Computed values

MACE-MPA-0 (machine-learned potential) run on ordered Ta₀.₅Nb₁.₅Ni (space group Fmm2) finished: bulk modulus B0 = 205 GPa
r2SCAN run on BaLiSScSe₂ (space group Cmcm), +2% biaxial strain in the (100) plane, other dimensions held finished: total (electronic + ionic) dielectric constant = 19.8
PBEsol run on Mo₆TaTi (space group Amm2) finished: θD^el = 401.3 K
PET-OMat-S (machine-learned potential) run on AlN₄Sc₂Y (space group Cmmm) finished: bulk modulus B0 = 186 GPa
MACE-MPA-0 (machine-learned potential) run on ordered Cs₀.₅K₀.₂₅Rb₀.₂₅CaSb (space group I4mm) finished: volume = 41.1 Å3/atom
PET-OMAD-S (machine-learned potential) run on ordered Ga₀.₆Al₀.₄As₀.₈Sb₀.₂ (space group R3m) finished: ΔHf = -0.30 eV atom⁻¹
HSE06 run on BCu₆Y₂ (space group Fm3̄m) finished: density of states within about 0.2 eV of the Fermi energy = 0.557 states/eV per atom
r2SCAN run on KS₂Y (space group R3̄m), +2% biaxial strain in the (11-20) plane, other dimensions held finished: lowest zone-centre optic mode frequency (negative when imaginary) = 93.65 cm⁻¹, mean electronic dielectric constant ε∞ = 4.338, n∞ (orientational average) = 2.083
PBEsol run on SSe₃SnZn₃ (space group P3m1) (remark: doubtful: the gap is so narrow that the bands may be inverted) finished: harmonic average of the effective mass of holes over crystal directions = 0.418 m₀
PBEsol run on Au₂Y (space group I4/mmm) finished: volume = 20.2 Å3/atom
LDA run on 2H-S₂W (space group P6₃/mmc) finished: volume = 17.1 Å3/atom [experimental value: volume = 17.68 Å³/atom (diffraction)]
r2SCAN+rVV10 run on S₂Te₂TiW (space group P6̄m2), +2% uniaxial strain along [11-20] finished: max. atomic spin moment ms = 0.098 μB, E_strain = 3.685 meV/atom, tension-positive uniaxial stress = 2.624 GPa
PBEsol+D3(BJ) run on BaF₆KLa (space group P3) (remark: doubtful; without LO-TO splitting) finished: highest Γ-point phonon frequency = 411 cm⁻¹
HSE06 run on Ni₂P₂Ti (space group P3̄m1) finished: volume = 13.1 Å3/atom
GAM run on MgSbS (space group Pmn21) finished: volume = 24.2 Å3/atom
PET-OMAD-S (machine-learned potential) run on AlTaZr (space group Cmme) finished: volume = 18.6 Å3/atom
DD-r2SCANH run on ordered Sr₂BO₃Br₀.₅Cl₀.₅ (space group P3m1), on the lattice of Ba4B2O6BrCl finished: computed Eg (direct) = 6.499 eV
PBEsol run on Ge₂Si₂TaV (space group C2/m) finished: bulk modulus B0 = 170 GPa
PBEsol+D3(BJ) run on C5N4 (space group R3c) finished: ΔHf = 0.75 eV atom⁻¹
r2SCAN run on chalcopyrite GeP₂Zn, +1% biaxial strain in the (110) plane, other dimensions held (remark: without LO-TO splitting) finished: highest Γ-point phonon frequency = 383 cm⁻¹ [experimental value: unstrained GeP2Zn (I-42d): highest zone-centre phonon = 399 cm⁻¹ (optical phonon spectroscopy)]
r2SCAN+rVV10 run on H₂I₂OPb₂S (space group Cm) finished: electron effective mass = 0.36 m₀
MS0 run on Si₅Ti₃ (space group P6̄2m) finished: volume = 14.4 Å3/atom
r2SCAN run on wurtzite MgTe (space group P6₃mc) finished: volume = 33.7 Å3/atom [experimental value: volume = 32.42 Å³/atom (diffraction)]
PBEsol run on BC₃Hf₂Zr₄ (space group C2) (remark: doubtful: it relaxed to a cell whose proportions differ from the given one's by over 8%) finished: ΔHf = -0.69 eV atom⁻¹
r2SCAN+rVV10 run on Cu₂HgSSeSnTe₂ (space group Cm) finished: ΔHf = -0.24 eV atom⁻¹
r2SCAN run on ordered BeMgSe₁.₅Te₀.₅ (space group R3m), +1% uniaxial strain along [1-100] finished: total (electronic + ionic) dielectric constant = 8.7
WC run on AgCu₅La₄Pt₂ (space group Fmm2) (remark: doubtful: it includes the strain energy of another functional's geometry) finished: energy of mixing ΔE_mix (reference states: La₂PtCu₃ and La₂PtAg₃, both in space group Pmm2) = 4.438 meV/atom
r2SCAN+rVV10 run on Hf₂S₂Se₄Zr (space group C2) finished: ΔHf = -1.66 eV atom⁻¹
HSE06 run on CCa₂Ge₂Os₂ (space group C2/m) finished: density of states within about 0.2 eV of the Fermi energy = 0.258 states/eV per atom
LDA run on Ba₂KO₆Re (space group Fm3̄m) (remark: doubtful) finished: harmonic average of the effective mass of holes over crystal directions = 2.402 m₀
rMS-RPBEl run on CdNiRhTl (space group F4̄3m) finished: volume = 16.3 Å3/atom
PBEsol run on Ag₂Cl₆PbSr (space group R3̄), at 1.5 GPa finished: lowest zone-centre optic mode frequency (negative when imaginary) = 33.72 cm⁻¹, mean electronic dielectric constant ε∞ = 4.000, n∞ (orientational average) = 2.000, refractive index difference ne − no = 0.071